Calculated properties

With PBE, we obtain for a (11-20)-oriented SnCdTe2 surface (space group #166) (8.6 Å film) an average DOS within approximately ±0.2 eV of the Fermi level of 0.122 states/eV per atom.
Calculations on the (100) surface of LaAu2Si2 (space group I4/mmm) (8.8 Å film) with PW91 yield an average DOS within approximately ±0.2 eV of the Fermi level of 0.527 states/eV per atom.
Calculations on a (0001) slab of Ag (about 7 Å thick, with Cu for the outermost Ag) with PBEsol (remark: doubtful) yield an average DOS within approximately ±0.2 eV of the Fermi level of 0.351 states/eV per atom.
With PBE+rVV10L, we obtain for an isolated sheet of TaAsBr (space group #160) (2 layers) an average DOS within approximately ±0.2 eV of the Fermi level of 0.998 states/eV per atom.
Calculations on the (10-10) surface of Hf2TiC3 (space group P-3m1) (5.6 Å film) with PBE yield an average DOS within approximately ±0.2 eV of the Fermi level of 0.530 states/eV per atom.
Calculations on a (110) slab of CoTi (about 8 Å thick) with PW91 yield an average DOS within approximately ±0.2 eV of the Fermi level of 0.852 states/eV per atom.
Calculations on a (100) slab of Lu2Pd2In (about 8 Å thick (on the ordered crystal's own axes), with Sc for the outermost Lu) with PBEsol (remark: doubtful) yield an average DOS within approximately ±0.2 eV of the Fermi level of 0.718 states/eV per atom.
With rev-vdW-DF2, we obtain for a (100)-oriented IrPt surface (space group #12) (4.5 Å film) an average DOS within approximately ±0.2 eV of the Fermi level of 1.676 states/eV per atom.
With LDA, we obtain for CsCl-type AlFe an average DOS within approximately ±0.2 eV of the Fermi level of 1.137 states/eV per atom, a mean magnitude of the group velocity on the Fermi surface of 3.170 10⁵ m/s, a spin polarization P close to the Fermi level of -59.90 % and a maximum site-projected spin moment of 0.623 μ_B. In experiments on it, the ordered moment is 0 μB (for Fe).
With r2SCAN, we obtain for a (10-10) film of Ru (about 12 Å thick, with Fe for the outermost Ru) an average DOS within approximately ±0.2 eV of the Fermi level of 0.930 states/eV per atom, a spin polarization P close to the Fermi level of -2.40 % and a maximum site-projected spin moment of 3.172 μ_B.
With AM05, we obtain for Ta2NbGe6 (space group #21) an average DOS within approximately ±0.2 eV of the Fermi level of 0.389 states/eV per atom.
With PBE, we obtain for the (010) surface of HfTiSi4 (space group Amm2) (7.2 Å film) an average DOS within approximately ±0.2 eV of the Fermi level of 0.656 states/eV per atom.